YPS [No. 62]
functional: Boltzmann equation in r2SCAN
share of the lattice thermal conductivity that is tunnelling between modes at 300 K by the Boltzmann equation in r2SCAN: 3 %
mean lattice thermal conductivity in r2SCAN at 300 K: 6.4 W/(m K)
ratio of the best direction's lattice thermal conductivity to the worst's at 300 K by the Boltzmann equation in r2SCAN: 2.38
lattice thermal conductivity in its worst direction at 300 K by the Boltzmann equation in r2SCAN: 3.61 W/(m K)
mean width of the phonons, as a share of their frequency, at 300 K by the Boltzmann equation in r2SCAN: 0.9 %

KCaAlF6 [P312]
functional: r²SCAN
magnetic moment: 0.00 μB per atom

Cs3(PF6)2I [No. 167]
functional: r2SCAN+rVV10
computed least direct gap: 4.75 eV

CuC4N3 [No. 9]
functional: an optimally tuned hybrid (PBE-based)
tuned share of exact exchange at short range: 26.5 %
spread of the Wannier function that it's tuned on: 1.83 Å²

Be2(BO3)F [R32]
functional: r2SCAN, static, by perturbation theory
powder-averaged static d: 0.53 pm/V
largest static d for like polarisations: 0.77 pm/V

HgF (mercurous fluoride) [No. 139]
functional: HSE06+D3
formation energy: -1.24 eV per atom
measured: formation enthalpy = -485.34 kJ/mol for Hg2F2 (298 K)

LiSc2Os [Fm-3m]
functional: PBEsol
coherence length without defects: 3950 nm
product of λ and the phonons' mean square energy: 214 meV²
London penetration depth without defects: 53 nm
logarithmic mean energy of the phonons that couple: 17.5 meV

LuBi(BO3)2 [No. 148]
functional: r²SCAN
density: 6.88 g/cm³
energy above competing phases: 11 meV/atom
cohesive energy: 6.25 eV/atom

LuOs3B2 [No. 191]
functional: r²SCAN
volume: 13.1 Å³ per atom
measured: volume = 13.16 Å³/atom (diffraction)

CaCr2Se4 [P2/m]
functional: r²SCAN
density-of-states mass of the electrons: 1.01 mₑ
electron mass in the lightest direction: 0.42 mₑ
electron mass in the heaviest direction: 1.37 mₑ
electrons' distance to the next band at their edge: 0.68 eV
density-of-states mass of the holes: 0.80 mₑ
hole mass in the lightest direction: 0.63 mₑ

Bi2HgSe2Br4 [No. 14]
functional: PBEsol, of the electrons alone, at long wavelengths
refractive index: 2.741
birefringence: 0.510

CaZnH4 [No. 121]
functional: HSE06
computed least direct gap: 5.09 eV